Calculated properties

RuFe [Pm-3m] was studied in LDA, where its elastic constant C12 equals 257.4 GPa, its elastic constant C44 equals 181.6 GPa, its largest spin moment on one atom equals 2.159 μB, its Poisson's ratio (Hill average) equals 0.351, its longitudinal speed of sound in a polycrystal equals 6.088 km/s and its transverse speed of sound in a polycrystal equals 2.916 km/s. When PdFe (P4/mmm) is measured, the ordered moment is 3.01 μB (for Fe, extrapolated from room temperature to 0 K, by neutron diffraction). Within PBEsol, L10 PdFe [P4/mmm] is found to have an elastic constant C12 of 74.58 GPa, an elastic constant C13 of 149.7 GPa, an elastic constant C33 of 293.0 GPa, an elastic constant C44 of 114.0 GPa, a largest spin moment on one atom of 2.877 μB and a Poisson's ratio (Hill average) of 0.302. In experiments on Co (Fm-3m), the C12 is 160 GPa (298 K), the C44 is 92 GPa (298 K) and the Poisson's ratio is 0.337 (β (fcc), 298 K). In experiments on Co (P63/mmc), the transverse speed of sound is 3.04 km/s (polycrystal). In experiments on Co (cubic close-packed (fcc), nanocrystalline, Fm-3m), the ordered moment is 1.8 μB (film, 21.6 nm, for Co, 300 K, SQUID magnetometry). In experiments on Co (hcp, P63/mmc), the longitudinal speed of sound is 5730 m/s, or 5.73 km/s (293 K). Within PBEsol, Co [Fm-3m] is found to have an elastic constant C12 of 201.8 GPa, an elastic constant C44 of 167.9 GPa, a largest spin moment on one atom of 1.585 μB, a Poisson's ratio (Hill average) of 0.295, a longitudinal speed of sound in a polycrystal of 6.556 km/s and a transverse speed of sound in a polycrystal of 3.537 km/s. Measurements on CrN (Fm-3m) find an ordered moment of 2.4 μB (for Cr, in the orthorhombic phase below the Néel point, by neutron diffraction). Measurements on CrN (Fm-3m) find a Poisson's ratio of 0.22 (film). Within PBEsol, rocksalt chromium mononitride [Fm3̄m] (remark: not the ground state) is found to have an elastic constant C12 of 105.7 GPa, an elastic constant C44 of 68.91 GPa, a largest spin moment on one atom of 1.737 μB, a Poisson's ratio (Hill average) of 0.303, a longitudinal speed of sound in a polycrystal of 7.363 km/s and a transverse speed of sound in a polycrystal of 3.917 km/s. In experiments on Ni (Fm-3m), the C12 is 147.3 GPa (fcc), the C44 is 124.7 GPa (cubic, single crystal, 298 K), the ordered moment is 0.62 μB (for Ni, neutron scattering), the Poisson's ratio is 0.312 (polycrystal, 293 K, soft), the longitudinal speed of sound is 5814 m/s (293 K, unmagnetized, hard) and the transverse speed of sound is 2990 m/s (polycrystal, unmagnetized). nickel [Fm3̄m] was studied in PBEsol, where its elastic constant C12 equals 183.6 GPa, its elastic constant C44 equals 148.2 GPa, its largest spin moment on one atom equals 0.605 μB, its Poisson's ratio (Hill average) equals 0.296, its longitudinal speed of sound in a polycrystal equals 6.287 km/s and its transverse speed of sound in a polycrystal equals 3.383 km/s. Experiment gives Fe (Im-3m) a C12 of 141 GPa (α, bcc, single crystal, 298 K), a C44 of 112 GPa (bcc, extrapolated to 0 K), an ordered moment of 2.2 μB (for Fe, polarized neutron diffraction), a Poisson's ratio of 0.29 (polycrystal, 295 K), a longitudinal speed of sound of 5.9 km/s (isotropic material) and a transverse speed of sound of 3230 m/s, or 3.23 km/s (from measured elastic properties). bcc Fe [Im-3m] was studied in PBEsol, where its elastic constant C12 equals 170.7 GPa, its elastic constant C44 equals 133.0 GPa, its largest spin moment on one atom equals 2.123 μB, its Poisson's ratio (Hill average) equals 0.294, its longitudinal speed of sound in a polycrystal equals 6.529 km/s and its transverse speed of sound in a polycrystal equals 3.529 km/s. In the lab, CoFe (Pm-3m) shows an ordered moment of 2.9 μB (for Fe, ordered alloy, neutron diffraction and magnetometer). B2 CoFe [Pm-3m] was studied in PBE, where its elastic constant C12 equals 154.4 GPa, its elastic constant C44 equals 130.0 GPa, its largest spin moment on one atom equals 2.771 μB, its Poisson's ratio (Hill average) equals 0.292, its longitudinal speed of sound in a polycrystal equals 6.149 km/s and its transverse speed of sound in a polycrystal equals 3.331 km/s. As measured, MnPd2Sb (Fm-3m) has an ordered moment of 4.4 μB (for Mn, magnetic and neutron diffraction study). Within r2SCAN, Heusler MnPd₂Sb [Fm3̄m] is found to have an elastic constant C12 of 130.3 GPa, an elastic constant C44 of 51.04 GPa, a largest spin moment on one atom of 4.130 μB and a Poisson's ratio (Hill average) of 0.441.